First-principles data

crystal	symmetry	system	functional	result	experiment
wolframite-type nickel tungstate	-	-	DFT (r2SCAN)	max. atomic moment 1.63 μ_B; magnetisation μ0M 0.00 T; E(lowest non-FM order) − E(FM) -16 meV per magnetic atom	ordered moment 2.25 μB (single crystal, for Ni, single-crystal neutron diffraction)
Sr2CdSbP	Cmc21	-	r2SCAN+rVV10	formation enthalpy -1.06 eV/atom	-
Mn2In2O7 (manganese indium oxide)	Fd-3m	-	r2SCAN+rVV10	bulk modulus K 230 GPa	bulk modulus 240 GPa (powder, high-pressure X-ray diffraction)
Pt4Si (platinum silicide)	P4/nmm	(001) face	r2SCAN+rVV10	surface energy σ 2.18 J/m²	-